DFT results

Crystal & Symmetry & System & Theory & Remark & Result & experiment \\
\hline
SnWO$_5$ & I4mm & at p = 3 GPa & DFT (r2SCAN) & - & CBM effective mass 1.24 m0 & - \\
NiZnSn2 & P-3m1 & - & DFT-PBE & - & lowest optical-branch frequency at the BZ center (negative for an imaginary mode) 110.3 cm-1 & - \\
epsilon-TiH2 & I4/mmm & - & DFT-PBEsol & - & atomic volume 7.0 Å³/atom & volume = 7.25 Å³/atom (diffraction) \\
SnSiO$_4$ & Cmmm & (010) in-plane biaxial strain of +1.5% & DFT-PBEsol & without LO-TO splitting & maximum zone-center phonon frequency (no LO-TO splitting) 799 cm-1 & - \\